## WMo3S6Se2 (P3m1), neutral antisite tungsten on the molybdenum sublattice (site 2 of 3), 36-atom cell
PBE0@PBE results
calculated largest Eg near the Fermi energy: 1.463 eV
calculated E_LUMO − E_HOMO: 1.463 eV

## Li2TaNbO6 (R-3), (11-20)-oriented surface, 10.3 Å film
HSE06@PBE results
remark: doubtful: the cells may differ in a second way, such as a distortion that only some of them made, so their differences needn't come from the stated change
calculated energy gap: 5.15 eV

## zinc-blende HgSe (F-43m)
SevenNet-0 (machine-learned potential) results
average volume per atom: 30.9 Å³/atom
experiment: volume 27.98 Å³/atom (diffraction)

## ilmenite-type LiTaO3 (R-3), (0001) surface, 19.3 Å film
HSE06@PBE results
calculated energy gap: 6.29 eV
experiment: bulk LiTaO3 (R3c): band gap 4.8 eV

## Ta3Nb2C5 (C2/m), neutral carbon monovacancy (site 2 of 3), 30-atom cell
LDA results
average outward movement of the atoms coordinating the defect site: 0.077 Å
largest displacement of a host atom: 0.091 Å

## Ge2N2O (Cmc21)
r2SCAN results
bulk elastic modulus: 85 GPa

## B2 ruthenium aluminide, (110)-oriented surface, 8.4 Å film
revPBE results
remark: doubtful: it includes the strain energy of another functional's geometry
surface energy σ: 2.05 J/m²

## CrMnTe2 (P-3m1), (11-20)-oriented surface, 4.2 Å film
PBE results
mean nearest-neighbour distance: 2.735 Å
geometric slab thickness excluding atomic radii: 2.836 Å
minimum interatomic distance: 2.728 Å